Simulation summary

Compound & Space group & Case & Theory & Mean atomic volume [Å³ per atom] & expt. \\
\hline
TaW4Mo & P-3m1 & - & LAK & 16.8 & - \\
double perovskite NaLa$_2$TaO$_6$ & - & +2% strain applied along the [100] axis & PET-MAD-S 1.6 (machine-learned potential) & 13.9 & - \\
Ge$_2$S$_2$SeTe & P3m1 & - & rVV10 & 23.4 & - \\
Ba$_2$OTe & P4/nmm & - & DFT (PBEsol) & 30.9 & volume 31.49 Å³/atom (200 K, diffraction) \\
Sc$_2$InN$_3$ & Immm & +3% strain applied along the [100] axis & DFT (PBEsol) & 11.8 & - \\
ilmenite-type magnesium metagermanate & - & -3% strain applied along the [0001] axis & CHGNet 0.3.0+D3(BJ) (machine-learned potential) & 9.7 & unstrained MgGeO3 (R-3): volume 9.67 Å³/atom (diffraction) \\
In$_2$Ga$_2$Te$_3$Se$_3$ & Cm & - & rVV10 & 30.0 & - \\
In$_3$As$_2$Sb & Pmn2$_1$ & - & DFT (r2SCAN) & 30.6 & - \\
K$_2$SiN$_2$ & I4/mmm & - & DFT (r2SCAN) & 21.7 & - \\
YCoIn5 & P4/mmm & - & DFT (r2SCAN) & 22.0 & - \\
AlGa$_2$P$_2$Sb & Cm & -1% equibiaxial strain in (100) & DFT (r2SCAN) & 22.6 & - \\
CaPdBi & F-43m & - & DFT (LDA) & 24.1 & - \\
ZnGa$_2$SiAs$_4$ & I$\bar{4}$2m & - & r²SCAN+D4 & 21.8 & - \\
fluorite-type platinum dialuminide & - & -1.2% strain applied along the [001] axis & MEAM (force field) & 17.7 & unstrained PtAl2 (Fm-3m): volume 17.20 Å³/atom (diffraction) \\
Hg2Zn3STe4 & R3m & - & DFT (PBEsol) & 28.6 & - \\
Mg$_3$Cd$_2$HgTe$_6$ & P3m1 & - & DFT (r2SCAN) & 34.6 & - \\